First-principles data

We ran DFT-PBEsol on IrMg3O6 [R-3, no. 148] and found that its volume per atom is 11 Å³/atom.

When CuAgC4N6 [Amm2] is calculated with r2SCAN+rVV10, the a-axis lattice constant is 31.75 Å, the length of lattice vector b is 3.363 Å, the c is 5.815 Å, the density ρ is 3.247 g cm⁻³ and the mean nearest-neighbour (NN) spacing is 1.314 Å.

We ran DFT-PBEsol on Sn4CrC5 [P3m1, no. 156] and found that its calculated band gap is 0.0 eV.

We ran SCAN on Pd3SeS3Te2 [P3m1] (on the lattice of Pt3SeS3Te2) and found that its N(E) within ~0.2 eV of E_F is 0.414 states/eV per atom.

When POF [P2_1, no. 4] (under uniaxial strain of +1.2% in the [001] direction) is calculated with SG4, the m_e* is 1.42 mₑ.

When GaNi2Cr [P4/mmm, no. 123] is calculated with DFT (LDA), the lowest ω_opt(Γ) (< 0 if imaginary) is 162.5 cm-1.

When Ti5Ni3Pd3Al [Imm2] (at 6 GPa) is calculated with PET-OMat-S (machine-learned potential), the volume per atom is 14 Å³/atom.

When ReSTe [P6_3mc, no. 186] is calculated with rev-vdW-DF2, the volume per atom is 21 Å³/atom. Experiment gives ReSTe (F-43m) a volume of 21.19 Å³/atom (diffraction).

When RaAs2O6 [P-31m, no. 162] (under uniaxial strain of +0.8% in the [1-100] direction) is calculated with DFT-HSE06, the calculated band gap is 5.1 eV.

We ran DFT-HSE06 on Mg7S5Se2 [R-3m, no. 166] and found that its volume per atom is 18 Å³/atom.

We ran DFT-PBEsol on CrNiNa2F7 [Imma, no. 74] ((001)-plane biaxial strain: -0.5%) and found that its volume per atom is 12 Å³/atom. Experiment gives unstrained CrNiNa2F7 (Imma) a volume of 12.37 Å³/atom (diffraction).

We ran PET-MAD-S 1.6 (machine-learned potential) on SnZnCl6 [R-3, no. 148] and found that its volume per atom is 23 Å³/atom.

We ran DFT-PBEsol on TiCrF5 [Immm, no. 71] and found that its ΔE_f is -2.8 eV atom⁻¹.

When C8H7BrO2 [P-1, no. 2] ((001)-plane biaxial strain: -2%) is calculated with DFT (LDA), the calculated band gap is 2.2 eV.

We ran DFT-r2SCAN on Mo2InCsO8 [P-3m1, no. 164] (under uniaxial strain of -1.2% in the [11-20] direction) and found that its volume per atom is 20 Å³/atom.

We ran DSH on Al2CdO4 [Imma, no. 74] (under biaxial strain of +4.5% in the (001) plane, other dimensions fixed) and found that its calculated E_g^dir is 4.648 eV.

When PtFeBaO6 [P-31c, no. 163] is calculated with DFT-PBEsol, the ΔE_f is -1.4 eV atom⁻¹.

We ran DFT (LDA) on B2 YMg [Pm-3m, no. 221] and found that its bulk modulus B_0 is 46 GPa. In experiments on it, the bulk modulus is 42 GPa (Voigt average from measured stiffnesses).

We ran PET-OMat-S (machine-learned potential) on SnNiRe [P-42m, no. 111] and found that its ΔE_f is 0.5 eV atom⁻¹.

When trirutile V2WO6 (under uniaxial strain of -1.5% in the [100] direction) is calculated with DFT-PBEsol, the N(E) within ~0.4 eV of E_F is 0.562 states/eV per atom, the spin polarization near the Fermi level is 47.07 %, the maximum spin magnetic moment on a single atom is 1.284 μB, the energy relative to the unstrained structure is 1.032 meV atom⁻¹ and the stress along the uniaxial loading direction (positive for tension) is -2.117 GPa. When unstrained V2WO6 (P42/mnm) is measured, the ordered moment is 0.9 μB (for V, neutron powder diffraction).

When MoTaN2 [Pmm2, no. 25] is calculated with PET-MAD-S 1.6 (machine-learned potential), the lowest ω_opt(Γ) (< 0 if imaginary) is 136.3 cm-1.

When Al4NiRh2 [R-3m, no. 166] ((0001)-plane biaxial strain: -4.5%) is calculated with TM, the N(E) within ~0.2 eV of E_F is 0.264 states/eV per atom.

We ran DFT-r2SCAN on SnAl2N [P6_3/mmc, no. 194] and found that its density ρ is 5.116 g cm⁻³, its mean nearest-neighbour (NN) spacing is 2.309 Å, its a-axis lattice constant is 2.976 Å, its c is 15.81 Å and its average nearest-neighbor distance at the 3-coordinate Al site is 2.087 Å.

We ran DFT-HSE06 on Mn2SiGe [P21] (-0.8% biaxial strain in the (001) plane) and found that its N(E) within ~0.2 eV of E_F is 0.296 states/eV per atom, its spin polarization near the Fermi level is -12.89 % and its maximum spin magnetic moment on a single atom is 2.742 μB.

We ran DFT-PBEsol on delafossite CuScO2 [R-3m, no. 166] and found that its m_e* is 0.66 mₑ.

We ran DFT-HSE06 on MgGeN2 [R-3m, no. 166] and found that its volume per atom is 9 Å³/atom.

We ran MACE-MPA-0 (machine-learned potential) on MgSnPbTe3 [Imm2, no. 44] ((100)-plane biaxial strain: +3%) and found that its energy relative to the unstrained structure is 11.88 meV atom⁻¹ and its mean in-plane stress σ_∥ (positive = tensile) is 1.890 GPa.

When Os6BSi2 [P-62m, no. 189] is calculated with DFT-PBEsol (remark: doubtful: the cell is unstable against strain in DFT), the C11 is 350.0 GPa, the C12 is 457.0 GPa, the C13 is 215.4 GPa, the C33 is 636.7 GPa and the C44 is 161.2 GPa.

When PbSnLi8O8 [Amm2, no. 38] is calculated with evGW@r2SCAN, the calculated E_g^dir is 4.871 eV.

When Cs2PoI6 [Fm-3m, no. 225] ((110)-plane biaxial strain: +3%) is calculated with optB88-vdW, the energy relative to the unstrained structure is 6.400 meV atom⁻¹ and the mean in-plane stress σ_∥ (positive = tensile) is 0.677 GPa.

When La4RhAu2In [R-3m] is calculated with mTASK, the calculated band gap is 0.0 eV.

When PbCaSrBaSe4 [P-1, no. 2] (chemically ordered, P2/m) is calculated with DFT-r2SCAN, the volume per atom is 31 Å³/atom.